With r2SCAN, we obtain for Rb₆OSe₂ [P-3m1] a r2SCAN gap without SOC of 2.04 eV.
With r2SCAN, we obtain for cubic sodium tetraselenophosphate [I-43m] a r2SCAN gap without SOC of 1.53 eV.
Calculations on Rb₂MgBe₂Se₄ [C2/m] with r2SCAN yield a r2SCAN gap without SOC of 3.20 eV.
Calculations on CsC₂O₂ [C2/m] with r2SCAN yield a r2SCAN gap without SOC of 3.06 eV.
With r2SCAN, we obtain for PdSBrCl [P-1] a r2SCAN gap without SOC of 1.42 eV.
With r2SCAN, we obtain for RbNaAgH₃ [P2₁/m] a r2SCAN gap without SOC of 2.82 eV.
Calculations on K₃Mo₂O₇Br [P6₃/mmc] with r2SCAN yield a r2SCAN gap without SOC of 3.50 eV.
Calculations on RbCd₃Br₇ [C2/m] with r2SCAN yield a r2SCAN gap without SOC of 2.52 eV.
Calculations on C₈H₁₄O₁₂Zn [P-1] with r2SCAN yield a r2SCAN gap without SOC of 3.07 eV.
Calculations on 2H-gallium phosphide with r2SCAN yield a r2SCAN gap without SOC of 1.73 eV. In experiments on GaP (P63mc), the band gap is 2.19 eV (nanostructure, film, 10 K, photoluminescence excitation).
With r2SCAN, we obtain for monoclinic nickel diphosphide a r2SCAN gap without SOC of 0.49 eV. Experiment gives it an optical gap of 0.73 eV (300 K, direct).
With r2SCAN, we obtain for YVIr₂Sb₂ [Pmn2₁] a r2SCAN gap without SOC of 0.52 eV.